First-principles data

formula & symmetry & system & method & computed bandgap [eV] & observed \\
\hline
SnTiO4 & F-43m & - & r2SCAN0 & 6.9 & - \\
stannous selenide & Pnma & on the lattice of SnS & DFT-HSE06 & 0.6 & unstrained SnSe (Pnma): band gap 0.88 eV (polycrystal, 95% dense, UV-Vis-NIR reflectance) \\
ZrSi5C6 & P3m1 & - & DFT-HSE06 & 1.3 & - \\
WMoSe2Te2 & P3m1 & +1.5% uniaxial strain along [11-20], other dimensions held & DFT-HSE06 & 0.9 & - \\